Calculated properties

Nb4Ti (I4/m, no. 87) / MACE-MPA-0 (machine-learned potential) / ΔEf 0.0 eV per atom
AsBeNa (P63/mmc, no. 194), +2% biaxial strain in the (10-10) plane / HSE12s / calculated Eg (direct) 1.955 eV
AlAs3In5N3 (P3m1, no. 156) / PET-OMAD-S (machine-learned potential) (remark: without LO-TO splitting) / maximum zone-center phonon frequency (no LO-TO splitting) 651 1/cm
Ge2Cd2SeTe3 (P3m1) / rev-vdW-DF2 / atomic volume 33 Å³/atom
Fe7Ru (Fm-3m, no. 225) / HSE12s / density of electronic states g(E) within roughly 0.2 eV on either side of the Fermi level 0.537 states/eV per atom / DOS spin polarization near EF -43.03 % / largest single-site spin moment (m_max) 3.482 Bohr magnetons
CdMgSTe (I-4m2, no. 119) / DFT-PBEsol / density of electronic states g(E) within roughly 0.2 eV on either side of the Fermi level 0.114 states/eV per atom
UPd2Si2 (I4/mmm), +3.6% biaxial strain in the (001) plane, other dimensions held / DFT-r2SCAN / density of electronic states g(E) within roughly 0.4 eV on either side of the Fermi level 1.002 states/eV per atom / largest single-site spin moment (m_max) 2.463 Bohr magnetons / strain energy 61.84 meV atom⁻¹ / average in-plane stress (σxx + σyy)/2 (tensile > 0) 8.952 GPa; vs measured: UPd2Si2 (I4/mmm): ordered moment = 2.2 μB (for U, give or take 0.1, at 5 K, by neutron diffraction, on a single crystal)
Cu2O2Sr (I41/amd, no. 141), +3% biaxial strain in the (100) plane / MACE-MPA-0+D3(BJ) (machine-learned potential) / atomic volume 15 Å³/atom
Ge4Hf3Pd4Zr (Cm, no. 8), +1% uniaxial strain along [100], other dimensions held / DFT-HSE06 / calculated band-gap energy 0.0 eV
BaNiP4Pd (I-4m2, no. 119), -0.5% uniaxial strain along [100] / HSEsol / calculated band-gap energy 0.0 eV
NbSnTaTe6 (Cm, no. 8) / rev-vdW-DF2 (remark: doubtful: it includes the strain energy of another functional's geometry) / ΔEf -0.3 eV per atom
CoMn2Zn (F-43m, no. 216) / PBEsol+SOC (remark: not the ground state) / calculated band-gap energy 0.0 eV
GaMnNiRh (Pmmm, no. 47) / DFT-HSE06 / magnetization M 1.2 Bohr magnetons per atom
MgPb3SnTe5 (R3m, no. 160) / DFT-r2SCAN / ΔEf -0.5 eV per atom
Au3Mn2Pt3 (Pmmm, no. 47) / DFT-PBEsol (remark: without LO-TO splitting) / maximum zone-center phonon frequency (no LO-TO splitting) 200 1/cm
AgMoNb2Ru4 (P4/mmm, no. 123), -1% biaxial strain in the (001) plane / rMS-RPBEl / density of electronic states g(E) within roughly 0.2 eV on either side of the Fermi level 0.809 states/eV per atom / strain energy 0.218 meV atom⁻¹ / average in-plane stress (σxx + σyy)/2 (tensile > 0) -0.339 GPa
InSiS3 (P-31m), +1% uniaxial strain along [1-100] / HSE06+D3 / mean transverse strain ε_trans -0.233 %
NbOTa (P4mm, no. 99) / DFT (LDA) (remark: doubtful: it includes the strain energy of another functional's geometry) / ΔEf -1.3 eV per atom
Ag4Au4Pb (I4/mmm, no. 139) / MACE-MPA-0 (machine-learned potential) / atomic volume 19 Å³/atom
AuIn4Ni (P4/mmm, no. 123) / TM / reflectance at 589 nm 59.39 % / optical constant n at 589 nm 3.439 / extinction coefficient κ (λ = 589 nm) 3.764 / optical constant n at 193 nm 0.729 / extinction coefficient κ (λ = 193 nm) 1.757
Hg4Pb4S7Se (P3m1, no. 156) / MVS / calculated band-gap energy 0.8 eV
Ge2Ni2PdPt (P4mm, no. 99) / vdW-DF2 / density of electronic states g(E) within roughly 0.2 eV on either side of the Fermi level 0.207 states/eV per atom
C5H5FAtN (P21/m) / rVV10 (remark: without LO-TO splitting) / maximum zone-center phonon frequency (no LO-TO splitting) 3165 1/cm
MgAsF5 (Immm) / v2-sregTM (remark: doubtful) / hole eff. mass (directional harmonic avg.) 1.945 m₀